DFT results

* Fe3Co (P4/mmm): r2SCAN+rVV10 ρ 8.29 g cm⁻³, decomposition energy (negative if stable) 5 meV atom⁻¹, cohesive energy Ec 5.07 eV per atom, N(EF) 0.31 per eV per atom
* Ba4Bi3 (I-43d): HSE06 calculated band gap 0.00 eV
* MnCu₂Te₃ (#59): r2SCAN+rVV10 heat of formation -0.22 eV per atom
* η6-Sn₄Cu₅ (1 0 0) surface, slab: large: r2SCAN adsorption energy E_ads of O at the r2SCAN level 0.307 eV
* FeMg₃O₄ (#12), ion: H, by: interstitial, directions: 1: a learned potential (on structures that it relaxed and DFT didn't) hydrogen interstitial migration energy along the most favorable pathway (machine-learning potential) 0.466 eV
* MgZnTi2O6 (R3): HSE06 calculated band gap 5.04 eV
* RuZr₄Te₄ (1 0 0) surface (#87): r2SCAN E_vac − EF 3.73 eV
* Zn₄MgSe₅ (#156): HSE06 net spin moment 0.00 Bohr magnetons per atom
* Cu16Mg8FeSn7Te32 (I-42m): r2SCAN+rVV10 mean atomic volume 29.2 Å³ per atom
* Ni3Zn (I4/mmm): r2SCAN largest site-resolved magnetic moment 0.72 μ_B, saturation magnetisation μ_0M_s 0.41 T, absolute spin polarisation at the Fermi level 62 %, magnetic energy difference ΔE = E_other − EFM (lowest-energy other order) 34 meV per magnetic atom
* C15 CaNi2 (Fd-3m), (111) surface: r2SCAN E_vac − EF 2.70 eV
* ThCu₂K₂S₄ (#12): r2SCAN heat of formation -1.43 eV per atom
* Sn₂Rb₂Te₃ (#14): r2SCANh mean atomic volume 41.5 Å³ per atom
* PdSc7Hf16N16 (Fmmm), no spin: r2SCAN mean atomic volume 14.0 Å³ per atom
* PrPdZn (P-62m): r2SCAN heat of formation -0.69 eV per atom
* Ir₈Y₃Ca (0001) surface (#160): RPBE energy of nitrogen adsorption with the revised Perdew–Burke–Ernzerhof (RPBE) functional -0.46 eV
* YSe₂ (0 1 1) surface (#71): r2SCAN+rVV10 surface energy σ 0.45 J m-2
* tetragonal BiOBr (P4/nmm): r2SCAN mean atomic volume 21.9 Å³ per atom [measured: volume = 20.64 Å³/atom (diffraction)]
* InTlLa₂ (1 1 3) surface (#123): r2SCAN E_vac − EF 3.14 eV
* Sn₄In₇Cd₄CoAs₁₆ (0 0 1) surface (#82): r2SCAN+rVV10 surface energy σ 0.82 J m-2
* V-phase Ni₄Ti₄Si₇ (1 0 1) surface, NM calculation: r2SCAN surface energy σ 1.98 J m-2
* AlMn₈Zr₂Hf (#8): r2SCAN heat of formation -0.15 eV per atom
* B20 NiSi, dilute-limit As incorporation: r2SCAN As solution energy E_sol 1.25 eV, solution energy of As at the solubility limit 1.34 eV, misfit volume of As 5.7 Å^3
* Nb₄Hf₃Ba₂O₁₈ (#14): r2SCAN net spin moment 0.00 Bohr magnetons per atom
* TaZr₂C₂ (1 3 1) surface (#15): r2SCAN surface energy σ 2.03 J m-2
* Lu₄Te₄O₂₆S₄ (#2): r2SCAN ρ 5.27 g cm⁻³, decomposition energy (negative if stable) -8 meV atom⁻¹, cohesive energy Ec 5.03 eV per atom
* SrCd2 (Imma), (011) surface: RPBE (remark: relaxed again to a volume 9% larger than its try's) energy of hydrogen adsorption with the revised Perdew–Burke–Ernzerhof (RPBE) functional 0.02 eV
* Bi₂Te₂O₇ (#12): HSE06 calculated lowest direct bandgap 4.15 eV, calculated band-gap energy (incl. SOC) 3.43 eV, ρ 6.73 g cm⁻³, decomposition energy (negative if stable) 34 meV atom⁻¹
* Mn₃ZnTe₄ (#215): r2SCAN+rVV10 largest site-resolved magnetic moment 4.37 μ_B, saturation magnetisation μ_0M_s 0.00 T, magnetic energy difference ΔE = E_other − EFM (lowest-energy other order) -87 meV per magnetic atom
* TmCuAl (P-62m): r2SCAN, from the Fermi surface directionally averaged Drude plasma energy 4.16 eV
* Fe₄Nb₄Si₇ (2 1 1) surface (#139): r2SCAN E_vac − EF 4.25 eV
* Ga₂GeSe (#122): r2SCAN r2SCAN-calculated ε_inf 12.30